Simulation summary

With DFT-PBEsol, we obtain for VPt3 (Pm-3m) (at 3 GPa) a volume of 14 Å³ per atom. As measured, VPt3 (Pm-3m) at ambient pressure has a volume of 14.59 Å³/atom (diffraction). Calculations on A15 Ti3Ir (Pm-3n) with DFT-r2SCAN yield a volume of 16 Å³ per atom. In experiments on Ti3Ir (Pm-3n), the volume is 15.64 Å³/atom (diffraction).